DFT results

| compound | symmetry | case | measured | functional | remark | calculated band gap Eg [eV] |
|---|---|---|---|---|---|---|
| LiLa2RuO6 | P21/c | - | - | WC | - | 0.24 |
| MgScAlTe4 | I-4 | -1% uniaxial strain along [110] | - | hybrid DFT (HSE06) | - | 2.10 |
| AgAlF₆ | R3̄, rhombohedral | uniaxial strain ∥ [0001]: -3%, transverse dimensions constant | - | DFT (PBEsol) | - | 0.00 |
| InScS₂ | P6₃/mmc, hexagonal | +1% biaxial strain parallel to (101̄0), zero out-of-plane strain | - | hybrid DFT (HSE06) | - | 1.01 |
| beta-gallium(III) selenide | - | +5.4% shear deformation between [100] and [010] | unstrained Ga2Se3 (β, Cc): band gap 2.04 eV (77 K, indirect, electroabsorption) | sX-LDA | - | 1.73 |
| Cr₅B₃ | I4/mcm, tetragonal | -1.5% (001) biaxial strain | unstrained Cr5B3 (I4/mcm): band gap 0 eV (metallic, no gap) | HISS | - | 0.00 |
| NbTaCr₂C₄ | P2/m, monoclinic | - | - | hybrid DFT (HSE06) | - | 0.00 |
| CoGa2SSe3 | P1 | - | - | mBJ | not the ground state | 2.08 |
| PdRb₂H₆ | Fm3̄m, cubic | -0.5% (001) biaxial strain | - | PBEsol0 | - | 5.15 |
| MgCd3Se2Te2 | Cmmm | - | - | DFT (r2SCAN) | - | 0.00 |
| CHF₃ | P6₃, hexagonal | under 8 GPa | - | rVV10 | - | 9.93 |
| vanadium pentoxide | C2/c, monoclinic | lattice fixed to that of Ta₂O₅ | unstrained V2O5 (Pmmn): band gap 2.3 eV | GW (G0W0 from r2SCAN) | - | 2.55 |
| D88 Mn₅Ge₃ | - | -1.2% (0001) biaxial strain | unstrained Mn5Ge3 (P63/mcm): band gap 0 eV (metallic, no gap) | DFT (r2SCAN) | - | 0.00 |
| InYCO | R3̄m, rhombohedral | - | - | DFT (r2SCAN) | - | 0.77 |
| BaSr2CaSn2Ti2O12 | R3m | - | - | DFT (PBEsol) | - | 2.53 |
| Sn2Pb5Si | Pmm2 | - | - | vdW-DF2 | - | 0.00 |